Calculated properties

Q: What does mBJ give for Ge1 O6 Si2 in C2?
A: The computed direct band gap is 7.356 eV.

Q: What does HSE06@PBE give for a 2D sheet of Ga1 In1 S1 Se1 (in-plane uniaxial ε = +1.2%, ⊥ shortest lattice translation)?
A: The computed direct band gap is 2.071 eV.

Q: What does revTPSS give for Ba2 O6 Sn1 Zr1 in P4/mmm?
A: The computed direct band gap is 3.863 eV.
In experiments on BaZr0.5Sn0.5O3 (alloy, Pm-3m), the band gap is 4.2 eV (UV-vis diffuse reflectance at room temperature).

Task: estimate the r²SCAN result for GeSe in P63mc.
Answer: computed direct band gap 1.309 eV
Experimentally, GeSe (Pnma) has a smallest direct gap of 1.15 eV (single crystal, room-temperature absorption).

Task: estimate the GGA-PBE result for InGaN2 in R3m.
Answer: computed direct band gap 0.225 eV
Measurements on In0.5Ga0.5N (alloy, wurtzite, P63mc) find a band gap of 1.75 eV (film, 295 K, optical absorption).

Q: What does GGA-PBE give for Hf2GeSiO8 in I-4 (-0.8% biaxial strain in the (001) plane)?
A: The computed direct band gap is 4.806 eV.

Q: What does GLLB-SC give for Ga2 Se1 Te1 in P-3m1?
A: The computed direct band gap is 0.960 eV.
Experimentally, GaTe0.5Se0.5 (alloy, monoclinic, C2/m) has a band gap of 1.8 eV (nanostructure, photoluminescence).

Q: What does WC give for monoclinic caesium dihydrogen phosphate in P2$_{1}$/m?
A: The computed direct band gap is 5.497 eV.

Q: What does HSE06@PBE give for Cd1 Hg1 Mg1 Se3 in P3m1 (biaxial ε$_{∥}$ = +1.6%, (11-20) plane)?
A: The computed direct band gap is 0.923 eV.

Q: What does HSE06@PBE give for WMo3Te8 in Pmm2 (+1.6% biaxial strain in the (010) plane)?
A: The computed direct band gap is 1.321 eV.

Task: estimate the GLLB-SC result for fluorite-type silicon(IV) oxide in Fm-3m.
Answer: computed direct band gap 4.598 eV
In the lab, SiO2 (P42/mnm) shows an optical gap of 8.75 eV (single crystal, 290 K, optical absorption threshold).

Q: What does HSE06 give for wurtzite cadmium(II) selenide (biaxial ε$_{∥}$ = +0.75%, (0001) plane)?
A: The computed direct band gap is 1.630 eV.
In the lab, unstrained CdSe (hexagonal, P63mc) shows a band gap of 1.7 eV.

Q: What does HSE06@PBE give for InTe in C2/m (+0.75% biaxial strain in the (001) plane) (remark: doubtful: the step to a band edge, which was taken from another method's bands, may not hold here)?
A: The computed direct band gap is 0.600 eV.
Experiment gives unstrained InTe (I4/mcm) a band gap of 0.22 eV (polycrystal, optical absorption).

Q: What does HSEsol give for Li2SnO3 in C2/c?
A: The computed direct band gap is 4.127 eV.

Q: What does GLLB-SC give for Hf2 O8 Si1 Zr1 in Cm?
A: The computed direct band gap is 6.687 eV.

Task: estimate the GLLB-SC result for CdS (cadmium monosulfide) in P6$_{3}$mc (+1% (10-10) biaxial strain, out-of-plane dimension fixed).
Answer: computed direct band gap 2.182 eV
Experimentally, unstrained CdS (sphalerite, F-43m) has a band gap of 2.42 eV (298 K).